{"formula": "TmRh6Si4", "sg": "P-6m2, no. 187", "case": "(10-11) face", "xc": "r²SCAN", "γ_surf [J/m²]": 2.08}
{"formula": "BaSr(O2)2", "sg": "C2/m", "xc": "AMSET (on r2SCAN's bands)", "electron mobility in the photodiode [cm²/(V s)]": 6.6, "mobility μp of holes in the photodiode material [cm²/(V s)]": 1.2}
{"formula": "Rb2CdSnO4", "sg": "I-4", "xc": "HSE06 with spin-orbit coupling where it matters, averaged at 300 K, over all directions", "average hole effective mass (HSE06) [mₑ]": 2.52}
{"formula": "X2-Y2SiO5", "sg": "C2/c", "xc": "r²SCAN", "κ_lat along the a axis at room temperature from the phonon Boltzmann equation in r2SCAN [W/mK]": 3.68, "κ_lat,b (300 K, BTE, r2SCAN) [W/mK]": 3.95, "κph ∥ c (300 K, BTE, r2SCAN) [W/mK]": 3.64, "κ-weighted median phonon MFP (r2SCAN, BTE, 300 K) [nm]": 27.8, "isotope-pure κph at room temperature, averaged over directions (BTE, r2SCAN) [W/mK]": 3.75, "four-phonon scattering rate of heat-carrying phonons normalized to their total rate at room temperature (Boltzmann equation, r2SCAN functional) [%]": 7.3, "experiment": "thermal conductivity 4.4 W/(m K) (295 K), thermal conductivity 4.4 W/(m K) (monoclinic C, single crystal)"}
{"formula": "BaPd2O4", "sg": "I4_1/a, no. 88", "xc": "r²SCAN", "largest atom-resolved magnetic moment [Bohr magnetons]": 0.44, "magnetization [T]": 0.23, "unsigned degree of spin polarisation at EF [%]": 91, "energy change from FM to the most stable non-FM ordering [meV per magnetic atom]": 8}
{"formula": "Ca7SiN6", "sg": "Pbcn", "xc": "AMSET (on r2SCAN's bands)", "electron mobility in the photodiode [cm²/(V s)]": 69.7, "mobility μp of holes in the photodiode material [cm²/(V s)]": 3.3}
{"formula": "B3 magnesium sulfide", "xc": "DD-r2SCANH", "calculated band gap [eV]": 5.74}
{"formula": "SiP2O7", "sg": "P63/m", "xc": "r2SCAN+rVV10", "ΔEf [eV/atom]": -2.54}